| Compound | Symmetry | Method | Volume [Å³ per atom] | observed |
|---|---|---|---|---|
| AlCu | Pm-3m | DFT (PBE) | 13.4 | AlCu (C2/m): volume 14.03 Å³/atom (diffraction) |